Simulation summary

formula  space group  theory  remark  result  measured
orthorhombic iridium diselenide (IrSe2)  Pnma  vdW-DF-cx  -  volume 20 Å3/atom  volume 19.35 Å³/atom (diffraction)
Sr2Si5N8  Pmn21  GGA-PBE  -  calculated Eg 3.2 eV  band gap 4.68 eV (orthorhombic, powder, diffuse reflection spectroscopy)
rock-salt EuS  Fm-3m  HSEsol  of the electrons alone, at long wavelengths  refractive index n 2.67; refractive index anisotropy (Δn) 0.000  refractive index 2.42 (cubic, at 4f-5d absorption edge)
alpha-TiPd  -  r²SCAN  -  volume 16 Å3/atom  TiPd (Pm-3m): volume 16.08 Å³/atom (diffraction)